{"formula": "AcHf2N3", "sg": "P-3m1", "case": "(01-13) surface", "xc": "r2SCAN", "vacuum work function [eV]": 2.3}
{"formula": "Cu2MgSnSe4", "sg": "I-42m", "case": "(001) surface", "xc": "r²SCAN+rVV10", "surface formation energy [J m-2]": 0.4}
{"formula": "Na₃PdAs₃(001) slab", "sg": "C2/m", "xc": "the study of adsorption in BEEF-vdW (on RPBE's structures)", "BEEF-vdW ensemble standard deviation of the OH adsorption energy [eV]": 0.28, "BEEF-vdW ensemble standard deviation of the OOH adsorption energy [eV]": 0.42, "BEEF-vdW ensemble uncertainty in the adsorption energy difference between OH and OOH [eV]": 0.19}
{"formula": "YbAu₃(001) slab", "sg": "Pmmn", "xc": "r²SCAN+rVV10", "surface formation energy [J m-2]": 1.1}
{"formula": "CaSiF₆", "sg": "R3̄", "xc": "r²SCAN+rVV10", "bulk elastic modulus [GPa]": 23}
{"formula": "Sc3IrC4", "sg": "C2/m", "xc": "r2SCAN", "net magnetic moment μ [μB/atom]": 0.0}
{"formula": "MnSn₃Ge₈Te₁₂", "sg": "Cm", "xc": "r²SCAN+rVV10", "remark": "the magnetic order is undecided", "net magnetic moment μ [μB/atom]": 0.0}
{"formula": "SrZnPF", "sg": "P4/nmm", "xc": "r²SCAN+rVV10", "calculated band gap [eV]": 1.2}
{"formula": "Li₄Ni₃Fe₃W₂O₁₆", "sg": "Cm", "xc": "r²SCAN+U", "bulk elastic modulus [GPa]": 130}
{"formula": "Nd₂PtO₄(100) slab", "sg": "Cmce", "xc": "r2SCAN", "surface formation energy [J m-2]": 1.4}
{"formula": "HfTa₃Si₂", "sg": "Fmm2", "xc": "r2SCAN", "lowest antisite pair formation energy [eV]": -0.06}
{"formula": "TiV₈(110) slab", "sg": "I4/mmm", "xc": "the study of adsorption in HSE06 (starting from r²SCAN's structures)", "hydrogen adsorption energy calculated with the HSE06 hybrid functional [eV]": -1.05, "E_ads of OH (HSE06) [eV]": -2.046, "HSE06-calculated ΔE_H* − ΔE_OH* [eV]": 1.00}
{"formula": "Ag3SnTe3", "sg": "P21/c", "case": "(10-1) surface", "xc": "r2SCAN", "surface formation energy [J m-2]": 0.2}
{"formula": "ThTiGe₃(303̄1) slab", "sg": "P6₃/mmc", "xc": "r2SCAN", "surface formation energy [J m-2]": 1.2}
{"formula": "W(N₃)₆", "sg": "P3̄", "case": "interstitial H", "xc": "the study of a defect in HSE06 (with r²SCAN+rVV10's lattice and size correction)", "HSE06 donor ionization energy [eV]": 0.92, "defect acceptor charge transition level (CTL) relative to EV from the HSE06 hybrid functional [eV]": 2.76, "distance of the deepest charge transition level from the closer band edge, calculated with HSE06 [eV]": 0.92, "HSE06 ΔE_form(H_i, q = +1) at the top of the valence band with the chemical potential taken from H₂ gas [eV]": -1.20}
{"formula": "CsCdP", "sg": "P6₃/mmc", "xc": "the study of doping limits (r²SCAN+rVV10, against HSE06's band edges)", "p-type dopability limit above the valence band edge [eV]": -0.40, "n-type doping limit below the conduction band minimum [eV]": -0.63, "doping limit (lesser of n-type and p-type) [eV]": -0.63}
{"formula": "Ga(SH)S(210) slab", "sg": "Pna2₁", "xc": "band alignment in G0W0 (on r²SCAN's bands)", "E_vac − E_VBM (G0W0, lowest-energy surface) [eV]": 7.70, "electron affinity χ at the G_0W_0 level [eV]": 3.33}
{"formula": "YbMnO3", "sg": "Pnma", "measured": "YbMnO3 (P63cm): optical gap = 1.35 eV (powder, absorption edge)", "xc": "HSE06", "calculated smallest direct gap [eV]": 0.32}
{"formula": "InGeO₃", "sg": "P3̄1m", "xc": "r²SCAN+rVV10", "volumetric mass density [g/cc]": 5.40, "formation energy ΔEcp relative to the most competing phases [meV per atom]": 118, "cohesive energy [eV/atom]": 4.73}
{"formula": "Bi₃SbO₇", "sg": "P1̄", "xc": "the study of doping limits (r²SCAN, against HSE06's band edges)", "p-type dopability limit above the valence band edge [eV]": 0.93}
{"formula": "LaRhIn", "sg": "P-62m", "xc": "r²SCAN, harmonic", "lowest zone-center optical phonon frequency from r2SCAN (imaginary modes shown as negative) [1/cm]": 65, "ω_max(Γ) (r2SCAN, no LO-TO splitting) [1/cm]": 169, "r2SCAN frequency of the softest cell-doubling mode (imaginary shown as negative) [1/cm]": 38, "frequency of the leading phonon instability in r²SCAN (negative, 0 if no mode is unstable) [1/cm]": 0, "r²SCAN maximum phonon frequency ω_max [1/cm]": 179, "mean phonon wavenumber at the r²SCAN level [1/cm]": 96}
{"formula": "Ca₂Pd₃Cu(202̄5) slab", "sg": "R3̄m", "xc": "r²SCAN+rVV10", "vacuum work function [eV]": 3.3}
{"formula": "Sc₂NiSi₃", "sg": "P6/mmm", "xc": "r2SCAN", "net magnetic moment μ [μB/atom]": 0.0}
{"formula": "diamond-cubic Ge", "sg": "Fd3̄m", "measured": "volume = 22.64 Å³/atom (298 K, diffraction)", "xc": "r²SCAN+rVV10", "V/N [A^3/atom]": 23}
{"formula": "Fe₇Ni₃", "sg": "C2/m", "case": "double counting: fixed, kelvin: 600", "xc": "r²SCAN+DMFT at 600 K with a fixed double counting, paramagnetic", "PM-state E_gap (DMFT) [eV]": 0.0}
{"formula": "PoO₂", "sg": "Fm3̄m", "measured": "volume = 15.33 Å³/atom (diffraction)", "xc": "HSE06", "V/N [A^3/atom]": 13}
{"formula": "Hf₆N(112̄2) slab", "sg": "P3̄1c", "xc": "r2SCAN", "remark": "on (11−22), nearest to Hf", "dissociation barrier of adsorbed H₂O (r2SCAN) [eV]": 0.13, "H₂O dissociation TS energy (r2SCAN) [eV]": -0.877}
{"formula": "NiZnSn(110) slab", "sg": "F4̄3m", "case": "treated as non-magnetic", "xc": "r2SCAN", "vacuum work function [eV]": 4.5}
{"formula": "Rh₂ZnGa(103) slab", "sg": "P4/mmm", "xc": "r2SCAN", "surface formation energy [J m-2]": 2.0}
{"formula": "MgCdSn₂As₄", "sg": "I4̄", "xc": "r²SCAN+rVV10", "V/N [A^3/atom]": 28}
{"formula": "SrGaSiH", "sg": "P3m1", "xc": "HSE06", "calculated band gap [eV]": 0.9}
{"formula": "InAl₂N₃", "sg": "Cm", "xc": "G0W0@r²SCAN", "calculated G0W0 band gap [eV]": 3.27}